First-principles data

Formula	Symmetry	System	Method	Result	experimental value
hexagonal BP (boron monophosphide)	P63/mmc	-	DFT-r2SCAN	density of states N(E) averaged over approximately EF ± 0.2 eV 0.249 states/eV per atom; mean carrier speed at the Fermi energy 11.06 10⁵ m/s; E − EZB 1361 meV per atom	-
hexagonal InAu2Sb	P-6m2	-	DFT-PBEsol	density of states N(E) averaged over approximately EF ± 0.2 eV 0.334 states/eV per atom; mean carrier speed at the Fermi energy 9.601 10⁵ m/s; free-carrier plasma energy averaged over all directions 6.416 eV; Drude ħω_p (ab-plane component) 6.730 eV; unscreened plasma frequency along c 5.739 eV; directionally averaged resistivity–mean free path product 12.60 10⁻¹⁶ Ω m²	-
orthorhombic NiB (nickel monoboride)	Cmcm	6 GPa	revPBE	density of states N(E) averaged over approximately EF ± 0.2 eV 0.279 states/eV per atom; mean carrier speed at the Fermi energy 4.818 10⁵ m/s	-
TaW2MoC4	Pmm2	-	DFT-PBEsol	density of states N(E) averaged over approximately EF ± 0.2 eV 0.357 states/eV per atom; polycrystalline shear modulus in the Voigt-Reuss-Hill approximation 238.0 GPa; Young's modulus (Voigt–Reuss–Hill average) 588.5 GPa; ν_VRH 0.236; longitudinal wave velocity of the polycrystalline aggregate 7.093 km s⁻¹; aggregate shear-wave velocity VS 4.168 km s⁻¹	-
delta-TiCu	-	-	vdW-DF-cx	density of states N(E) averaged over approximately EF ± 0.2 eV 1.142 states/eV per atom; mean carrier speed at the Fermi energy 4.025 10⁵ m/s	-
IrO2	P42/mnm	-2.25% biaxial strain in the (100) plane	DFT-r2SCAN	density of states N(E) averaged over approximately EF ± 0.2 eV 0.477 states/eV per atom; free-carrier plasma energy averaged over all directions 3.947 eV; directionally averaged resistivity–mean free path product 11.79 10⁻¹⁶ Ω m²; elastic strain energy 11.94 meV per atom; direction-averaged in-plane stress σip (positive for tension) -7.971 GPa	-
delta′-niobium(III) nitride	P63/mmc	-	DFT-r2SCAN	density of states N(E) averaged over approximately EF ± 0.2 eV 0.174 states/eV per atom; mean carrier speed at the Fermi energy 4.574 10⁵ m/s; free-carrier plasma energy averaged over all directions 3.104 eV; Drude ħω_p (ab-plane component) 2.915 eV; unscreened plasma frequency along c 3.451 eV; directionally averaged resistivity–mean free path product 25.03 10⁻¹⁶ Ω m²	NbN (Fm-3m): plasma energy = 8.89 eV (film, Drude-Lorentz fit to a published dielectric function), plasma energy = 7.17 eV (film, 295 K, Drude-Lorentz fit to published optical spectra), plasma energy = 10.6 eV (film, ellipsometry)
YAg2Sn	Fm-3m	on the lattice of YPd2Sn	optB88-vdW	density of states N(E) averaged over approximately EF ± 0.2 eV 0.315 states/eV per atom	-